Computed values

SbSr₂ (space group I4/mmm, #139)
functional: r2SCAN+rVV10
enthalpy of formation: -1.06 eV/atom

Mg5SiP2 (space group Cc)
functional: r2SCAN+rVV10
crystallographic density Dx: 2.04 g cm⁻³
formation energy ΔEcp relative to the most competing phases: 36 meV/atom
crystal binding energy relative to isolated atoms: 3.17 eV/atom

Be₂MgV (space group P2₁/m, #11)
functional: r2SCAN meta-GGA
net magnetization: 0.01 μB per atom

Nb2VO5 (space group P21/c)
functional: r2SCAN+U
max. atomic moment: 1.85 Bohr magnetons
magnitude of the spin polarization at the Fermi level: 0.00 %
FM stabilisation energy against the most favourable competing order: -105.4 meV per magnetic atom

Au₃HgNb₂V₁₀ (space group Pmmm, #47)
functional: GGA-PBEsol
atomic volume: 14.7 Å^3/atom

Hf₃K₅Te₁₄Ti₄ (space group P-3m1, #164)
functional: r2SCAN meta-GGA
crystallographic density Dx: 5.54 g cm⁻³
formation energy ΔEcp relative to the most competing phases: 36 meV/atom
crystal binding energy relative to isolated atoms: 3.87 eV/atom
N(EF): 0.37 per eV per atom

CaMn3O4 (space group Pmn21)
functional: HSE06 hybrid DFT
net magnetization: 0.00 μB per atom

L10 iron palladium (110) (space group P4/mmm, #123)
functional: r2SCAN meta-GGA
E_vac − EF: 4.50 eV

AgRuS₃ (space group P2₁/c, #14)
functional: r2SCAN+rVV10
atomic volume: 16.5 Å^3/atom

Co₁₆Mn₉Si₇ (space group Fm-3m, #225)
functional: r2SCAN meta-GGA
net magnetization: 1.34 μB per atom

MgSi (space group Cmcm), no spin
functional: r2SCAN meta-GGA
crystallographic density Dx: 2.05 g cm⁻³
crystal binding energy relative to isolated atoms: 3.07 eV/atom
N(EF): 0.191 per eV per atom

O₆RuY₂ (space group Pbca, #61)
functional: r2SCAN meta-GGA
net magnetization: 0.00 μB per atom

Ni₂Pd₃ (space group I4/mmm, #139)
functional: r2SCAN meta-GGA
crystallographic density Dx: 10.81 g cm⁻³
crystal binding energy relative to isolated atoms: 4.32 eV/atom
N(EF): 0.832 per eV per atom

high-temperature V3O5 (space group C2/c)
functional: r2SCAN+U
max. atomic moment: 1.39 Bohr magnetons
saturation magnetic polarisation Js: 0.71 T
magnitude of the spin polarization at the Fermi level: 100 %
FM stabilisation energy against the most favourable competing order: 19 meV per magnetic atom
experimental value: V3O5 (P2/c): ordered moment 0.67 μB (for V, 1.5 K, neutron powder diffraction)

Ba₂N₅PW (space group Pnma, #62)
functional: r2SCAN meta-GGA
crystallographic density Dx: 5.70 g cm⁻³
formation energy ΔEcp relative to the most competing phases: -9 meV/atom
crystal binding energy relative to isolated atoms: 5.40 eV/atom

BeHfNiS₄ (space group P3m1, #156)
functional: r2SCAN+rVV10
crystallographic density Dx: 5.06 g cm⁻³
formation energy ΔEcp relative to the most competing phases: 36 meV/atom
crystal binding energy relative to isolated atoms: 5.21 eV/atom
N(EF): 0.07 per eV per atom

Ni9N (space group Cmmm)
functional: r2SCAN meta-GGA
computed bandgap energy: 0.00 eV

TaCo6Zn (space group Fm-3m), double counting: fixed, bands: pbesol, kelvin: 600
functional: PBEsol+DMFT at 600 K with a fixed double counting
magnetic-ion share of the DMFT DOS at the gap edge where that share is smaller (0 if gapless or if a wide band sets the gap): 0.00 %

TaNiB (space group Pnma)
functional: revTPSS
atomic volume: 10.7 Å^3/atom

C14 Laves phase NbFe2 (space group P63/mmc), (10-12) surface
functional: r2SCAN meta-GGA
γ_surf: 2.77 J m⁻²

CoFe₂Li₅O₈ (space group C2, #5)
functional: r2SCAN+U
atomic volume: 8.5 Å^3/atom

CdHg₂O₂ (space group C2/m, #12)
functional: r2SCAN meta-GGA
atomic volume: 17.2 Å^3/atom

GeMnO₄ (space group Pmmm, #47)
functional: r2SCAN meta-GGA
spin-spiral energy gain over the lowest collinear state: 1.1 meV per magnetic atom
spin-spiral twist rate q: 267 ° per nm
spin-spiral wavelength λ: 14 Å
angular deviation δθ from collinearity for the nearest twisted spin pair in the magnetic spiral: 76 °

CrO₅Si₂ (space group C2/m, #12)
functional: r2SCAN+U
atomic volume: 14.1 Å^3/atom

Fe₄GeSi (space group P3m1, #156)
functional: r2SCAN meta-GGA
max. atomic moment: 2.81 Bohr magnetons
saturation magnetic polarisation Js: 1.45 T
magnitude of the spin polarization at the Fermi level: 38 %
FM stabilisation energy against the most favourable competing order: 24 meV per magnetic atom

Al₃C₂Zr₅ (space group Cmcm, #63)
functional: r2SCAN meta-GGA
enthalpy of formation: -0.71 eV/atom

Br₇CdLi₇Mn₆S₇ (space group P3, #143)
functional: r2SCAN+U+rVV10
modulus of rigidity: 12 GPa
E: 32 GPa

Al₂CS (space group P-3m1, #164)
functional: r2SCAN+rVV10
enthalpy of formation: -0.73 eV/atom

ErNi₂O₅Sc (space group P-1, #2)
functional: r2SCAN+U
crystallographic density Dx: 7.15 g cm⁻³
formation energy ΔEcp relative to the most competing phases: 39 meV/atom

HgF2 (space group Fm-3m), (211) surface
functional: r2SCAN meta-GGA
γ_surf: 0.47 J m⁻²

TbH3 (space group P213)
functional: HSE06 hybrid DFT
remark: 4f levels left out
computed bandgap energy: 0.53 eV

GaOPZn (space group P2₁/c, #14)
functional: r2SCAN+rVV10
atomic volume: 16.2 Å^3/atom